Computed values

| compound | symmetry | theory | remark | result | expt. |
|---|---|---|---|---|---|
| Co(0001) on SnO2(110) (rutile structure) | - | r2SCAN+rVV10 | this method failed a lab check: a work of adhesion's change between two substrates | ideal work of separation 1.87 J/m^2; work of adhesion (capped at twice the metal surface energy) 1.87 J/m^2; wetting angle 105 degrees | - |
| C2/c Pd5B2(100) on I4/mmm TiGa3(101), fit 2 | - | r2SCAN+rVV10 | - | ideal work of separation 3.53 J/m^2; shortest film–substrate distance 2.44 angstrom; work function of Pd5B2 minus that of TiGa3 -0.0722 eV | - |
| Fd-3m Ca2Ta2O7 (110) covered by Fm-3m YB12 (110) | - | r2SCAN+rVV10 | this method failed a lab check: work of separation | ideal work of separation 1.30 J/m^2 | - |
| MgS0.3125Se0.6875/CdS on InP(001) | - | HSE06 with spin–orbit coupling | - | ΔE_c (CdS relative to MgS0.3125Se0.6875) -1.28 eV; ΔE_v (MgS0.3125Se0.6875 relative to CdS) -0.284 eV; theoretical band gap E_g of MgS0.3125Se0.6875 3.65 eV; theoretical band gap E_g of CdS 2.09 eV | - |
| ordered Mg0.25Zn0.75Te | I-42m, No. 121 | HSE06 | - | theoretical E_g (direct) 2.39 eV | Mg0.25Zn0.75Te (alloy, F-43m): band gap = 2.4 eV (UV-vis-NIR transmittance) |
| MgS/MgS0.875Te0.125 heterojunction grown on GaAs(110) | - | HSE06 with spin–orbit coupling | - | ΔE_c (MgS0.875Te0.125 relative to MgS) -0.0486 eV; ΔE_v (MgS relative to MgS0.875Te0.125) -1.04 eV; theoretical band gap E_g of MgS 4.53 eV; theoretical band gap E_g of MgS0.875Te0.125 3.44 eV | - |
| Fm-3m CdO (100) covered by Pm-3m HfIr3 (110) | - | r2SCAN+rVV10 | this method failed a lab check: work of separation | ideal work of separation 2.14 J/m^2 | - |
| R-3m MgAl2Se4 (0001) covered by Fm-3m Au (111), lattice match 2 | - | r2SCAN+rVV10 | - | shortest film–substrate distance 3.08 angstrom; potential step due to the interface dipole 0.947 eV | - |
| 1L-MoTe2/VSe2 interface | - | r2SCAN+rVV10 with HSE06 band edges | this method failed a lab check: a barrier's change between two contacts, against spectra | n-SBH 1.19 eV; p-SBH 0.189 eV | - |
| Pnma SrRuO3(010) on C2/c Ba2ZnO3(001) | - | r2SCAN+rVV10 | - | shortest film–substrate distance 1.90 angstrom; potential step due to the interface dipole 2.66 eV | - |
| Ta3Si deposited on a-HfO2 | - | r2SCAN with HSE06 band edges | a learned potential made the glass; doubtful | p-SBH 4.06 eV | - |
| P6_3/mmc InSe (0001) covered by Fm-3m Ca (111) | - | r2SCAN+rVV10 | - | shortest film–substrate distance 2.82 angstrom; potential step due to the interface dipole -2.50 eV | - |
| P6_3/mmc MoSe2 (0001) covered by P-4m2 InGaP2 (100) [zincblende (110)], lattice match 2 | - | r2SCAN+rVV10 | - | ideal work of separation 0.297 J/m^2; shortest film–substrate distance 3.34 angstrom; potential step due to the interface dipole 0.100 eV | - |
| Fm-3m Cu (110) covered by P6/mmm HfB2 (10-11) | - | r2SCAN+rVV10 | - | ideal work of separation 3.39 J/m^2; shortest film–substrate distance 2.03 angstrom; work function of HfB2 minus that of Cu -0.200 eV | - |
| Ti6Ge5 | Ibam | r2SCAN | - | net magnetization 0.00 Bohr magnetons per atom | - |
| F-43m SiGe (110) covered by R-3 TiNb3O6 (10-11) | - | r2SCAN+rVV10 | - | ideal work of separation 1.67 J/m^2; shortest film–substrate distance 1.69 angstrom; potential step due to the interface dipole -1.15 eV | - |
| P2/c GdTaO4 (001)/Fm-3m NaCl (110) heterojunction | - | r2SCAN+rVV10 with HSE06 band edges | 4f levels left out | ΔE_v (GdTaO4 relative to NaCl) 0.149 eV; ΔE_c (GdTaO4 relative to NaCl) -0.934 eV | - |
| Pm-3m Mg3NF3 (100) covered by Pm-3m FeRh (100) | - | r2SCAN+rVV10 | this method failed a lab check: work of separation | ideal work of separation 2.18 J/m^2 | - |
| Fm-3m KBr(100) on Fm-3m CeO2(111) | - | r2SCAN+rVV10 with HSE06 band edges | - | ΔE_v (KBr relative to CeO2) 0.409 eV; ΔE_c (KBr relative to CeO2) 2.45 eV | - |
| Cc Cu2GeS3 (010) covered by Pm-3m SrMg (110) | - | r2SCAN+rVV10 | - | shortest film–substrate distance 2.59 angstrom; potential step due to the interface dipole -1.71 eV | - |
| Fm-3m ErAs(100) on I4/mmm Ca4Bi2O(001) | - | r2SCAN+rVV10 with HSE06 band edges | this method failed a lab check: a barrier's change between two metals on one substrate; 4f levels left out | n-SBH 1.07 eV; p-SBH -0.145 eV | - |
| Fm-3m BaF2 (111) covered by P6_3/mmc Co (0001) | - | r2SCAN+rVV10 | - | shortest film–substrate distance 2.12 angstrom; potential step due to the interface dipole 1.98 eV | - |
| Pca2_1 HfO2 (100) covered by P-6m2 MoP (10-10) | - | r2SCAN+rVV10 | - | shortest film–substrate distance 1.66 angstrom; potential step due to the interface dipole 0.805 eV | - |
| R3m KBrO3 (11-20) covered by Fm-3m Cu (111), lattice match 2 | - | r2SCAN+rVV10 | this method failed a lab check: work of separation | ideal work of separation 1.18 J/m^2 | - |